At the DFT-HSE06 level, Pt2NiPdO8 (P-1) (remark: doubtful) shows a conduction-band effective mass of 1.69 mₑ.
At the TASK level, CsPdO6I (P312) shows a computed VBM–CBM gap of 2.07 eV.
According to DFT-PBEsol, MnP-type nickel monosilicide has an atomic volume of 11.8 Å^3/atom. Measurements on it find a volume of 12.15 Å³/atom (diffraction).
At the DFT-HSE06 level, Co2Cu5Ni5 (C2/m) (+0.75% biaxial strain in the (001) plane) shows a computed VBM–CBM gap of 0.00 eV.
At the DFT-PBEsol level, K5AgAs2 (R-3m) shows a volumetric mass density of 2.970 g/cm3, an average nearest-neighbor distance ⟨dNN⟩ of 3.071 Å, a unit-cell parameter a of 5.678 Å, a lattice parameter c of 27.23 Å and an average K-site bond length (first coordination sphere) of 3.643 Å.
At the DFT-PBEsol level, Cs2TlBr3 (Immm) shows an atomic volume of 42.5 Å^3/atom.
According to DFT-r2SCAN, Sr2GeO2Te2 (C2/m) has a volumetric mass density of 5.443 g/cm3, an average nearest-neighbor distance ⟨dNN⟩ of 2.327 Å, a unit-cell parameter a of 11.96 Å, a unit cell dimension b of 4.108 Å, a lattice parameter c of 7.758 Å and a lattice parameter β (conventional cell) of 121.1 °.
At the r²SCAN+rVV10 level, Hf4TiSe5Te5 (P3m1) (-0.75% strain applied along the [1-100] axis) shows an atomic volume of 27.3 Å^3/atom.